CH8BeF4LiNO (P21/c): theory against experiment

### Volume
| source | value | notes |
|---|---|---|
| lab | 8.79 Å³/atom | 293 K, diffraction |
| r2SCAN+rVV10 | 8.24 Å³/atom | calculated |